DFT results

compound, space group, case, method, mean atomic volume [A^3/atom], experimental value
matlockite-type BaFCl, -, -, PET-OMAD-S+D3(BJ) (machine-learned potential), 22, volume 23.56 Å³/atom (diffraction)
Mg3S2Se, Immm, -, GGA-PBEsol, 18, -
HfZrCN, P21/m, -, MACE-MPA-0 (machine-learned potential), 12, -
Cd3Ga2O6, R3m, +1.5% uniaxial strain along [11-20], MACE-MPA-0 (machine-learned potential), 14, -
Ni2CoPd, F-43m, -, GGA-PBE, 12, -
VHfO4, I-4m2, -, PET-OMat-S (machine-learned potential), 13, -
YPd2Si2, I4/mmm, -, GGA-PBE, 17, -
BaCa2As2, Cmc21, -, MACE-MPA-0 (machine-learned potential), 31, -
PtW3S2Se6, P3m1, -, PBE+D3(BJ), 19, -
Ga2InN3, I-4m2, -, GFN1-xTB (tight binding), 14, -
TiO2(B), C2/m, +1.6% biaxial strain in the (001) plane, LDA, 12, unstrained TiO2 (P42/mnm): volume 10.39 Å³/atom (diffraction)
monoclinic cadmium orthotellurate, -, -1.5% equibiaxial strain in (010), PET-MAD-S 1.6 (machine-learned potential), 12, -
VTbRbO4, Pbcm, -, PBE+U, 14, -
AlGa5As6, Cm, -1% equibiaxial strain in (001), GGA-PBE, 24, -
SiGe, Pmma, -, GFN1-xTB (tight binding), 23, -
Cu7Ni, Fm-3m, +2% equibiaxial strain in (001), EAM (force field), 12, -